According to DFT (PBEsol), wurtzite indium monophosphide (P63mc) has an average volume per atom of 25.3 A^3/atom. When InP (F-43m) is measured, the volume is 25.27 Å³/atom (diffraction).
According to SCAN, GeSi3O8 (C2) has a hole conductivity effective mass (directional harmonic mean) of 2.467 m_0.
At the DFT (PBEsol) level, MgOsYSc (F-43m) shows a ΔE_f of -0.17 eV per atom.
According to DFT (PBEsol), PbBeCTe (I212121) has an average volume per atom of 22.8 A^3/atom.
According to PW91, IrWO4 (Cmmm) has a minimum optical phonon frequency ω_min at the Γ point (imaginary modes negative) of 111.7 cm⁻¹.
At the PET-OMat-S (machine-learned potential) level, LaSrRbTeO6 (F-43m) (3 GPa) shows an average volume per atom of 15.6 A^3/atom.
At the DFT-LDA level, Sb2IrCoO6 (P4mm) shows an average volume per atom of 11.4 A^3/atom.
According to DFT (PBEsol), Al2Cu2Ti3 (I4mm) has a ΔE_f of -0.26 eV per atom.
At the DFT (PBEsol) level, delta-SnAu shows an average volume per atom of 22.6 A^3/atom. Experimentally, it has a volume of 22.35 Å³/atom (diffraction).
According to PET-OMat-S (machine-learned potential), AlIn4As3Sb2 (Cm) (remark: without LO-TO splitting) has a top zone-centre optical mode of 316 cm⁻¹.
At the DFT (PBE) level, Sn2CdZnO6 (Cm) (remark: doubtful) shows a hole conductivity effective mass (directional harmonic mean) of 2.054 m_0.
At the DFT (PBE) level, CdPtF6 (R-3) (on the lattice of ZnPtF6) shows a static dielectric constant ε_0 of 5.6.
According to DFT-LDA, NbWGe2Si2 (Amm2) has an average DOS within approximately ±0.4 eV of the Fermi level of 0.288 states/eV per atom.
At the DFT-LDA level, a 2D sheet of tantalum(IV) selenide shows an average DOS within approximately ±0.2 eV of the Fermi level of 0.798 states/eV per atom.
At the DFT (PBEsol) level, K2O6BrCl (R3m) (under uniaxial strain of +2.4% in the [1-100] direction) shows an a-axis length of 5.937 Å, a c lattice constant of 16.82 Å, a density of 2.848 g cm⁻³, a mean nearest-neighbour (NN) spacing of 1.839 Å, a minimum first-shell distance around Cl of 1.507 Å and a first-shell Cl bond distance (max.) of 1.508 Å.
According to DFT (PBE), chalcopyrite copper indium selenide (under uniaxial strain of -2% in the [001] direction) (remark: without LO-TO splitting) has a top zone-centre optical mode of 197 cm⁻¹. Experimentally, unstrained CuInSe2 (I-42d) has a highest zone-centre phonon of 212 cm⁻¹ (unpolarised far-infrared reflectivity).
At the HSE06@PBE level, LiKH2Te2 (Pm) (uniaxially strained by +1.6% along [001], zero transverse strain) shows a calculated band gap of 3.13 eV.
According to DFT (PBEsol), TlInN2 (P3m1) has an a-axis length of 3.593 Å, a c lattice constant of 11.66 Å, a density of 8.839 g cm⁻³, a mean nearest-neighbour (NN) spacing of 2.182 Å, a minimum first-shell distance around N of 2.156 Å and a first-shell N bond distance (max.) of 2.255 Å.
At the DFT (PBE) level, A15 V3Ga (Pm-3n) (spins ferromagnetic) shows an average volume per atom of 13.8 A^3/atom.
According to r2SCAN meta-GGA, AlRu2Ti (Fm-3m) (same cell size and shape as TiNi2Al) has an elastic tensor component C44 of 134.2 GPa, a VRH Poisson's ratio of 0.327, an aggregate compressional wave velocity V_P of 7.543 km/s, a v_t (polycrystal) of 3.827 km/s and a Debye temperature (elastic) of 550.3 K.
According to DFT-LDA, t-zirconium oxide has a bulk modulus of 207 GPa. In the lab, ZrO2 (P21/c) shows a bulk modulus of 159 GPa (powder, 298 K, synchrotron X-ray diffraction under hydrostatic pressure).
According to DFT (PBEsol), 18R-zinc(II) sulfide (under uniaxial strain of -1% in the [0001] direction) has a hole conductivity effective mass (directional harmonic mean) of 0.387 m_0, an energy relative to the unstrained structure of 0.835 meV atom⁻¹ and an applied uniaxial stress (σ > 0 for tension) of -1.200 GPa. In the lab, unstrained ZnS (phase not stated) shows a hole mass of 0.58 m_e (300 K, zincblende and wurtzite not distinguished).
According to DFT (PBE), LiCaMg2 (P4/mmm) (+3.6% biaxial strain in the (001) plane) (remark: without LO-TO splitting) has a top zone-centre optical mode of 275 cm⁻¹.
At the DFT (PBEsol) level, Ru9MoNb2 (P4/mmm) (2 GPa) shows an average DOS within approximately ±0.4 eV of the Fermi level of 1.030 states/eV per atom.